First-principles data

## Co, film, in (0001) orientation,, thickness of about 10 Å, with substitution of the outermost Co by Cu
DFT (LDA) results
density of states within about 0.2 eV of the Fermi level: 0.868 states/eV per atom
spin polarisation near the Fermi level: -53.44 %
largest spin moment on one atom: 1.526 μB

## 2H-TaS₂, two-dimensional structure, 1-layer slab
PBE+D3(BJ) results
density of states within about 0.2 eV of the Fermi level: 0.747 states/eV per atom

## SiO₂, film, in (0001) orientation,, thickness t ≈ 7 Å
DFT-PBE results
lattice constant a: 5.029 Å
lattice constant b: 8.711 Å
mean distance to the nearest neighbour: 1.601 Å
height between the outermost atoms: 6.683 Å

## ordered GaTe₀.₂₅Se₀.₇₅ (P3m1)
DFT-HSE06 results
calculated widest gap near the Fermi level: 1.228 eV
calculated gap between filled and empty levels: 1.228 eV

## Sb₄P₃I₃, two-dimensional structure
GLLB-SC results
calculated band gap: 1.13 eV

## Pt₂SSe₂Te (Pm), Bi on the Te site, on 1 of 4 sublattice sites
PBE+D3(BJ) results
density of states within about 0.4 eV of the Fermi level: 0.290 states/eV per atom

## MoNiSi (F-43m)
rSCAN results
density of states within about 0.4 eV of the Fermi level: 0.591 states/eV per atom
spin polarisation near the Fermi level: 45.59 %
largest spin moment on one atom: 1.439 μB

## WAl2 (Cmmm)
optB88-vdW results
density of states within about 0.2 eV of the Fermi level: 0.566 states/eV per atom

## MgMn₆Sn₆ (P6/mmm)
PET-OMat-S (machine-learned potential) results
formation energy: -0.03 eV per atom

## MoP₄(010) surface (C2/c), slab thickness = 11.1 Å
DFT-PBEsol results
surface energy: 2.22 J/m²

## Ni₃AgZn₄(010) surface (Cmmm), slab thickness = 6.0 Å
DFT (LDA) results
remark: doubtful: it includes the strain energy of another functional's geometry
surface energy: 2.18 J/m²

## PdPtS₂ (I4₁22)
DFT-PBEsol results
shear modulus (Hill average): 26.45 GPa
Young's modulus (Hill average): 74.33 GPa
highest zone-centre vibration of the computed cell: 448.1 cm⁻¹
energy of mixing from PtS and PdS in the P42/mmc structure: -0.812 meV/atom
Poisson's ratio (Hill average): 0.405

## costibite CoSbS
DFT-PBEsol results
lattice constant a: 3.581 Å
lattice constant b: 4.791 Å
lattice constant c: 5.753 Å
lab value: a = 3.608, b = 4.873, c = 5.852 Å (diffraction, on the paper's own axes)

## Hg2ZnTeS2 (Cm), neutral Zn interstitial, 30-atom cell, from the pure elements
DFT-r2SCAN results
formation energy: 1.07 eV

## ZrSSe (P3m1), two-dimensional structure, 5 ML
DFT (LDA) results
remark: doubtful
ionization potential: 5.93 eV

## BaCeO₂F₂(11-20) surface (R3m), slab thickness = 4.1 Å
DFT-PBE results
mean distance to the nearest neighbour: 2.260 Å
distance between the film's outermost nuclei: 2.756 Å
shortest distance between two atoms: 2.059 Å

## rhombohedral Sb(11-20) surface (R-3m), slab thickness = 4.4 Å
DFT-PBE results
work function: 4.26 eV
lab value: Sb (rhombohedral, R-3m): work function = 4.6 eV

## tetragonal BaSnF₄, two-dimensional structure, 2 ML
rev-vdW-DF2 results
ionization potential: 5.78 eV

## AgInAsI (R3m)
DFT (LDA) results
formation energy: -0.27 eV per atom

## MgTe (P63mc), (10-10) surface, 4.0 Å film
PBE+D3 results
electron affinity: 3.01 eV

## Ge2Al2Se5 (P-3m1), sheet, 1 layer
DFT (LDA) results
electron affinity: 5.42 eV

## chalcopyrite GaP₀.₅As₀.₅(110) surface, slab thickness = 17.7 Å
PBE+D3 results
remark: doubtful: it includes the strain energy of another functional's geometry
surface energy: 0.88 J/m²

## NaYO2 (R-3m), (11-20) surface, 5.1 Å film
HSE06@PBE results
calculated band gap: 3.33 eV

## Ga2AlAs2Sb (I-4m2), (100) surface, 4.2 Å film
MS2 results
remark: doubtful: it includes the strain energy of another functional's geometry
surface energy: 0.58 J/m²